First-principles data

Q: What does r2SCAN give for OsSc3C3 (Cmcm)?
A: The volume-specific absorption cross-section σ_abs/V of a small sphere in H₂O (400–700 nm) is 12 μm²/μm³ and the volume-specific absorption cross-section σ_abs/V of a small sphere in H₂O (700–1350 nm) is 9.7 μm²/μm³.

Task: estimate the r2SCAN result for TaZr2Mg (Cmmm) (remark: elastically unstable).
Answer: density 7.45 g/cm³

Q: What does r2SCAN give for KYCu2P2 (P-3m1)?
A: The nearest-neighbour Cu–P distance is 2.31 Å, the nearest-neighbour Y–P distance is 2.93 Å and the nearest-neighbour K–Cu distance is 3.38 Å.

Task: estimate the HSE06 result for TiFe2Sr3O9 (P-3m1).
Answer: size of the largest magnetic moment inside any iron atomic sphere 3.52 μ_B

Q: What does HSE06 give for PtFe3Li2O8 (R-3m)?
A: The calculated spin-resolved band gap (one channel) is 2.82 eV.

Q: What does r2SCAN give for InSc4C2As (P-6m2)?
A: The C 2p-band center vs. E_F (occupied states) is -1.90 eV, the As 4s orbital occupancy per atom is 1.7, the As 4s-band center vs. E_F (occupied states) is -10.73 eV, the As 4p orbital occupancy per atom is 3.8 and the As 4p-band center vs. E_F (occupied states) is -2.73 eV.

Task: estimate the r2SCAN result for In4Au2Pt (P-1).
Answer: interband imaginary permittivity ε″ at 3 eV 9.9 and interband imaginary permittivity ε″ at 5 eV 4.0

Q: What does r2SCAN give for Al2ZnY2 (P4/mbm)?
A: The average Bader volume of Y is 18.0 Å^3, the average Bader volume of Zn is 27.4 Å^3 and the average Bader volume of Al is 23.9 Å^3.

Task: estimate the r2SCAN result for HfYN2 (R-3m).
Answer: Y 4d orbital occupancy per atom 1.7, Y 4d-band center vs. E_F (occupied states) -3.99 eV, Hf 5d orbital occupancy per atom 2.2, Hf 5d-band center vs. E_F (occupied states) -4.60 eV, N 2p orbital occupancy per atom 4.1 and N 2p-band center vs. E_F (occupied states) -4.74 eV

Q: What does r2SCAN give for GaRh5Hf2B2 (P4/mbm)?
A: The hafnium 5d density of states at the Fermi energy per eV per hafnium atom is 0.60, the rhodium 4d density of states at the Fermi energy per eV per rhodium atom is 0.36, the gallium 4s density of states at the Fermi energy per eV per gallium atom is 0.042, the gallium 4p density of states at the Fermi energy per eV per gallium atom is 0.14 and the boron 2p density of states at the Fermi energy per eV per boron atom is 0.15.

Q: What does r2SCAN give for Ga3Ag6Mg2 (P-1)?
A: The silver 4d density of states at the Fermi energy per eV per silver atom is 0.043, the gallium 4s density of states at the Fermi energy per eV per gallium atom is 0.083 and the gallium 4p density of states at the Fermi energy per eV per gallium atom is 0.42.

Task: estimate the r2SCAN result for Sn5InNi3 (P6/mmm).
Answer: average Bader charge of Ni -0.34 e, average Bader charge of In 0.25 e and average Bader charge of Sn 0.15 e

Task: estimate the r2SCAN result for V2MoGe (P42/mmc).
Answer: size of the Mo NMR quadrupolar coupling C_Q 2.40 MHz, highest Mo NQR frequency 0.720 MHz, principal EFG component V_zz at the Ge site 2.29 ×10²¹ V/m², η_Q(Ge) 0.48, size of the Ge NMR quadrupolar coupling C_Q 10.8 MHz and highest Ge NQR frequency 1.77 MHz

Q: What does r2SCAN+rVV10 give for SnPtSe4 (P2/m)?
A: The average Bader volume of Pt is 17.8 Å^3, the average Bader volume of Sn is 16.8 Å^3 and the average Bader volume of Se is 27.0 Å^3.

Q: What does r2SCAN+U give for MnCaSiO4 (Pnma)?
A: The conduction-band effective mass is 0.49 m_e.

Q: What does r2SCAN give for PbCa2Cs3F9 (P-3m1)?
A: The electron DOS mass m_de is 1.1 m_e, the effective conduction band density of states (300 K) is 2.7e+19 per cm³, the energy separation to the next conduction band is 0.07 eV, the effective mass of holes is 20 m_e, the m*_DOS,h is 16 m_e and the effective density of states in the valence band at room temperature is 1.7e+21 per cm³.

Q: What does r2SCAN give for the 193Ir Mössbauer spectrum of Sc3NiIr2Sn3 (P-62m)?
A: The chemical isomer shift of Ir relative to iridium metal is 0.44 mm/s.

Task: estimate the r2SCAN result for SnAl2MgBa (Imm2).
Answer: Ba 5p orbital occupancy per atom 6.0, Ba 5p-band center vs. E_F (occupied states) -14.02 eV, Al 3p orbital occupancy per atom 2.6, Al 3p-band center vs. E_F (occupied states) -2.81 eV, Sn 5s orbital occupancy per atom 1.5 and Sn 5s-band center vs. E_F (occupied states) -7.86 eV

Task: estimate the r2SCAN result for Zn2RaSi2O7 (Cmcm).
Answer: formation energy from the elements -2.66 eV per atom

Task: estimate the r2SCAN+U result for MoBe2RbF8 (R-3).
Answer: Rb 4p orbital occupancy per atom 6.0, occupied Rb 4p band centre relative to the VBM -8.12 eV, Mo 4d orbital occupancy per atom 3.8, occupied Mo 4d band centre relative to the VBM -2.26 eV, F 2p orbital occupancy per atom 5.6 and occupied F 2p band centre relative to the VBM -4.02 eV

Q: What does r2SCAN give for Pt5Cu3 (Cmmm)?
A: The (ρλ)_max (worst transport axis) is 9.84 ×10⁻¹⁶ Ω m².

Task: estimate the r2SCAN result for FeCa2H6 (Fm-3m).
Answer: average Bader volume of Ca 12.7 Å^3, average Bader volume of Fe 11.1 Å^3 and average Bader volume of H 8.1 Å^3

Experimentally, HgCu2I4 (I-42m) has a refractive index of 2.168 (film, at 1064 nm).
Task: estimate the r2SCAN+rVV10 shifted to the HSE06 gap result for β-HgCu2I4 (I-42m).
Answer: long-wavelength limit of the optical refractive index n_∞ 2.43, ε_∞ 5.89, n at 589 nm 2.75, long-wavelength Δn 0.008, refractive-index anisotropy at 589 nm 0.002 and energy at which direct absorption first reaches 1 per micrometre 1.79 eV

Task: estimate the r2SCAN result for MgZnSi (F-43m).
Answer: lightness (L*) 79, a* value 3, CIE 1976 b* coordinate -4 and chroma C* 5

Q: What does r2SCAN give for AlLi4SbO6 (C2)?
A: The average Bader volume of Li is 2.9 Å^3, the average Bader volume of Al is 3.2 Å^3, the average Bader volume of Sb is 8.6 Å^3 and the average Bader volume of O is 13.8 Å^3.

Q: What does r2SCAN give for Sn2FeY (P-1)?
A: The elastic constant C44 is 13.7 GPa, the elastic constant C55 is 35.5 GPa, the elastic constant C66 is 30.9 GPa, the elastic constant C14 is -2.7 GPa, the elastic constant C15 is -1.1 GPa and the elastic constant C16 is 2.0 GPa.

Q: What does r2SCAN give for CoMgLa4 (F-43m)?
A: The bulk modulus is 40 GPa.

Q: What does r2SCAN give for Pd4Au3Sb (I4/mmm)?
A: The formation energy from the elements is -0.22 eV per atom.

Task: estimate the r2SCAN result for Ga2RuMg6 (P-62m).
Answer: Drude plasma energy ħΩ_p 4.68 eV, root-mean-square Fermi velocity 7.86 ×10⁵ m/s, product of electrical resistivity ρ and carrier mean free path λ 18.9 ×10⁻¹⁶ Ω m², ω_p,min 3.87 eV, maximum plasma frequency 5.98 eV and resistivity × MFP along the best axis 12.6 ×10⁻¹⁶ Ω m²

Task: estimate the r2SCAN+rVV10 result for Ta3SBr6Cl (P3m1).
Answer: formation energy from the elements -1.15 eV per atom

Q: What does r2SCAN give for AuPd2La2 (Cmmm)?
A: The lanthanum 5d density of states at the Fermi energy per eV per lanthanum atom is 0.93, the lanthanum 4f density of states at the Fermi energy per eV per lanthanum atom is 0.10, the palladium 4d density of states at the Fermi energy per eV per palladium atom is 0.15 and the gold 5d density of states at the Fermi energy per eV per gold atom is 0.083.

Q: What does r2SCAN give for IrRh9Fe2 (P4/mmm)?
A: The slope of ln(magnetic moment) vs. ln(volume) is 0.85 and the hydrostatic bulk modulus is 261 GPa.